Q: What does MS-PBEl give for trigonal SrMnTeO$_6$ (No. 149)?
A: The formation energy is -1.88 eV per atom.

Q: What does LDA give for monoclinic C$_4$H$_5$N$_2$O$_3$P (No. 14) (at 3 GPa)?
A: The calculated VBM–CBM gap is 2.17 eV.

Task: estimate the optPBE-vdW result for cubic Ti-Pd compound TiPd$_7$ (No. 225) (at 3 GPa).
Answer: K$_0$ 184 GPa

Measurements on TaB2 (P6/mmm) find a volume of 8.81 Å³/atom (diffraction).
Task: estimate the PET-OMat-S (machine-learned potential) result for AlB2-type TaB2 (P6/mmm).
Answer: cell volume per atom 9.2 Å^3/atom

Q: What does MGGAC give for CaMnCl₄ (P2/m)?
A: The net spin moment is 0.83 Bohr magnetons per atom.

Q: What does PBEsol give for hexagonal titanium cobalt germanide (TiCoGe) (No. 189) (at 2.5 GPa)?
A: The calculated VBM–CBM gap is 0.00 eV.

Task: estimate the MACE-MPA-0 (machine-learned potential) result for tetragonal V-Fe-Ni compound VFe$_2$Ni$_3$ (No. 123) (+2.4% biaxial strain in the (001) plane).
Answer: cell volume per atom 11.9 Å^3/atom

Q: What does r2SCAN give for tetragonal Rh-Fe-Cu-Ga compound Rh$_6$FeCuGa$_8$ (No. 139)?
A: The net spin moment is 0.11 Bohr magnetons per atom.